When a (10-10) film of molybdenum phosphide (MoP) (thickness of about 8 Å, with substitution of the outermost P by C) is calculated with DFT (LDA), the near-Fermi-level density of states (DOS, window half-width ≈ 0.2 eV) is 0.632 states/eV per atom.

We ran WC on tantalum diphosphide (TaP$_2$) (I4/mmm, tetragonal) and found that its near-Fermi-level density of states (DOS, window half-width ≈ 0.4 eV) is 0.374 states/eV per atom.

We ran DFT (LDA) on HfWN (P31m) and found that its near-Fermi-level density of states (DOS, window half-width ≈ 0.4 eV) is 0.316 states/eV per atom.

When the (110) surface plane of silicon diselenide (SiSe$_2$) (I$\bar{4}$2d, tetragonal) (d$_{slab}$ = 8.5 Å) is calculated with HSE06@PBE, the ionization potential (IP) is 6.8 eV.

We ran DFT (r2SCAN) on Bi$_2$Ge$_2$Te$_5$ (Cm, monoclinic) and found that its electron effective mass is 0.16 m_e.

We ran PBE+D3(BJ) on a nanosheet of ReVS3Te (Pmn2_1, No. 31) (2-layer-thick film) and found that its average nearest-neighbor distance is 2.405 Å, its thickness between the outermost atoms is 9.734 Å and its average interlayer spacing is 6.304 Å.

When a (001)-oriented ordered Zr$_{0.5}$Ti$_{0.5}$O$_2$ surface (P2/c, monoclinic) (d$_{slab}$ = 7.6 Å) is calculated with DFT-PBEsol, the surface energy per unit area is 1.1 J m-2.

We ran PBE0 on Ag substituting for Li (site 5 of 6) in KNaLi6Pb2O8 (P1) (1 in 12) (remark: doubtful) and found that its computed maximum gap around the Fermi energy is 2.936 eV.

As measured, Mg (P63/mmc) has a volume of 23.79 Å³/atom (diffraction). We ran DFT (LDA) on α-magnesium and found that its volume per atom is 22 Å^3/atom.

We ran DFT-PBE on carbon replacing nitrogen (site 4 of 4) in α-silicon nitride (on 1 of 16 sublattice sites) (remark: doubtful: it includes the strain energy of another functional's geometry) and found that its substitution energy E$_{sub}$ is 3.9 eV.

When NOTi$_2$ (R$\bar{3}$m, rhombohedral) is calculated with BLYP, the near-Fermi-level density of states (DOS, window half-width ≈ 0.2 eV) is 0.411 states/eV per atom and the ⟨v$_F$⟩ is 5.225 10⁵ m/s.

We ran DFT-PBE on O$_2$RbSc (P6$_3$/mmc, hexagonal) and found that its ΔH$_f$ is -2.6 eV/atom.